Calculated properties

With PBE, we obtain for PtCuAl (space group I4mm) (at 6 GPa) a DOS within ~0.2 eV of E_F of 0.360 states/eV per atom and a Fermi-surface average of v_F of 8.137 10⁵ m/s.
With PET-OMat-S+D3(BJ) (machine-learned potential), we obtain for ZrHfSi2O8 (space group #119) (ε_[001] = +1%, uniaxial) a strain energy per atom of 1.252 meV per atom and a uniaxial stress (+ tensile, − compressive) of 3.611 GPa.
With LDA, we obtain for B2 FeTi an E_form of -0.55 eV per atom. When it is measured, the formation enthalpy is -45 kJ/mol (at 298 K, by solution calorimetry).
With PBE+D3(BJ), we obtain for PbZnI4 (space group P3m1) (+1.2% biaxial strain in the (0001) plane) a hole effective mass (harmonic mean over directions) of 0.705 m_0, a strain energy per atom of 1.344 meV per atom and an average of the two in-plane principal stresses (tension taken as positive) of 0.510 GPa.
Calculations on CuInO (space group #67) with PBEsol yield a DOS within ~0.4 eV of E_F of 0.174 states/eV per atom.
Calculations on Ga3AlN4 (space group P3m1) with PBEsol yield a V/N of 11.1 Å³/atom.
Calculations on Rh2ThSi2 (space group #139) with PET-OMat-S (machine-learned potential) yield a min. optical phonon freq. at Γ (imag. as negative) of 108.8 cm-1.
Calculations on GaSb (gallium(III) antimonide) with PBEsol0 yield a theoretical band gap of 0.83 eV. In the lab, it shows a band gap of 0.68 eV (sphalerite, 298 K).
With PBEsol, we obtain for ordered Mg0.25Zn0.75O (space group #156) an average electron effective mass of 0.20 m_0.
Calculations on NiPt7Ho2Si (space group #38) with PBE yield an E_form of -0.79 eV per atom.
Calculations on Cd2CuAg (space group #123) with PBE+D3 yield a DOS within ~0.2 eV of E_F of 0.273 states/eV per atom and a Fermi-surface average of v_F of 12.04 10⁵ m/s.
With PBE, we obtain for B2 caesium chloride ((111)-plane biaxial strain: +1.5%) a min. optical phonon freq. at Γ (imag. as negative) of 65.28 cm-1 and a direction-averaged optical dielectric constant of 2.724. Measurements on unstrained CsCl (Pm-3m) find an electronic permittivity of 2.67.
With CHGNet 0.3.0 (machine-learned potential), we obtain for VTa3O8 (space group #10) (remark: without LO-TO splitting) a highest phonon wavenumber at q = 0 (without LO–TO splitting) of 731 cm-1.
With r²SCAN, we obtain for GaMn2O4 spinel (space group #227) a maximum atom-resolved spin moment of 4.210 μB.
Calculations on MgO (magnesium monoxide) with PBE yield a bulk modulus of 149 GPa. In the lab, it shows a bulk modulus of 160 GPa (periclase, single crystal, 298 K, adiabatic).
With PBEsol, we obtain for Sr2CdOsO6 (space group Fm-3m) a V/N of 13.8 Å³/atom.